First-principles data

Sn5CoLa [P4/mmm] by DFT-r2SCAN => near-Fermi-level density of states (DOS, window half-width ≈ 0.2 eV) 0.552 states/eV per atom, Hill-averaged shear modulus GH 28.13 GPa, Young's modulus (Voigt–Reuss–Hill average) 74.50 GPa, elastic modulus C11 104.8 GPa, elastic modulus C12 63.13 GPa, elastic modulus C13 44.40 GPa
SnGa2Ni2 [P-3m1], (0001)-plane biaxial strain: -1.5% by DFT-HSE06 => volume 14.9 A^3/atom
hexagonal NbB2, (10-10)-plane biaxial strain: +0.8% by PET-OMAD-S (machine-learned potential) => volume 9.2 A^3/atom
Pt2Ge2TeS [P21], under 10 GPa pressure by DFT-r2SCAN => volume 17.9 A^3/atom
ZrMgO3 [R-3c] by r2SCAN+D3(BJ) => volume 11.9 A^3/atom
In5Ga2As3Bi4 [R3m] by DFT-r2SCAN => near-Fermi-level density of states (DOS, window half-width ≈ 0.4 eV) 0.106 states/eV per atom
AlCd2AuS4 [I-42m] by DFT-PBEsol (remark: without LO-TO splitting) => highest-frequency Γ mode without LO–TO splitting 417 cm⁻¹
Hf3C2N [I4/mmm] by WC => near-Fermi-level density of states (DOS, window half-width ≈ 0.2 eV) 0.201 states/eV per atom
ZrHfCa2SbP3 [Pm], (001)-plane biaxial strain: +0.5% by DFT-r2SCAN => near-Fermi-level density of states (DOS, window half-width ≈ 0.2 eV) 0.136 states/eV per atom, E_strained − E_unstrained 0.505 meV/atom, mean in-plane stress σ∥ (positive = tensile) 0.698 GPa
MgGa2Te4 [I-4] by SOGGA (remark: doubtful) => average electron effective mass 0.15 m0
CsRb2SbF6 [R3] by SevenNet-0 (machine-learned potential) => ΔEf -2.62 eV/atom
SnCeMg [I4/mmm], (100)-plane biaxial strain: +1% by DFT-HSE06 => theoretical band-gap energy 0.00 eV
GaKMg2S4 [I-42m], constrained to the Mg2AgGaS4 lattice by PBE0 => theoretical band-gap energy 4.93 eV
α-V2O5 [Pmmn], (100)-plane biaxial strain: -3% by DFT-r2SCAN => ε(0) 19.5; vs experiment: unstrained V2O5 (Pmmn): static permittivity 14
SbSeO [I4/mmm] by DFT-PBEsol => lowest zone-centre optic mode frequency (negative when imaginary) -46.51 cm⁻¹
LuAl2LaO6 [P3m1] by r2SCAN+D3(BJ) => average electron effective mass 0.40 m0
Y2SbSe [R-3m] by DFT-HSE06 => ΔEf -1.70 eV/atom
CaSrNBr [P-3m1], constrained to the SrCaNI lattice by DFT-PBEsol (remark: without LO-TO splitting) => highest-frequency Γ mode without LO–TO splitting 428 cm⁻¹
HfNbN [Cmmm] by PET-OMAD-S (machine-learned potential) => lowest zone-centre optic mode frequency (negative when imaginary) -87.58 cm⁻¹
AgIrLa2 [P4/mmm] by DFT-HSE06 => theoretical band-gap energy 0.00 eV
GeTiO4 [Cc], (100)-plane biaxial strain: -2% by DFT-PBEsol (remark: without LO-TO splitting) => highest-frequency Γ mode without LO–TO splitting 1004 cm⁻¹
HfSr2S4 [I4/mmm] by optPBE-vdW => average electron effective mass 0.26 m0
CaNiZnSi2 [I-4m2] by DFT-HSE06 => volume 16.3 A^3/atom
GaAgCl3Br [P1] by DFT-r2SCAN (remark: doubtful: two programs disagree under PBEsol) => hole effective mass (harmonic mean over directions) 3.062 m0
GeSiC2 [P-4m2], (001)-plane biaxial strain: -1.2% by GFN1-xTB (tight binding) => volume 11.6 A^3/atom
SnNbHfC [P-3m1] by DFT-r2SCAN => volume 16.6 A^3/atom
Ti6O [P-31m], [0001] axis strained uniaxially by +2.4% by DFT (LDA) => volume 14.5 A^3/atom; vs experiment: unstrained Ti6O (P-31m): volume 15.43 Å³/atom (diffraction)
MgCaSi2P4 [I-4] by DFT-r2SCAN => average electron effective mass 0.40 m0
Al3CoPt2 [P4/mmm], [110] axis strained uniaxially by -1.5% by HISS => volume 13.0 A^3/atom
GaAl3In2As4P2 [Cm], under 4 GPa pressure by DFT-HSE06 (remark: without LO-TO splitting) => highest-frequency Γ mode without LO–TO splitting 417 cm⁻¹
AuFeF6 [R-3] by DFT-PBEsol => lowest zone-centre optic mode frequency (negative when imaginary) 71.51 cm⁻¹
HfWMo2Te8 [C2] by vdW-DF-cx => near-Fermi-level density of states (DOS, window half-width ≈ 0.4 eV) 0.553 states/eV per atom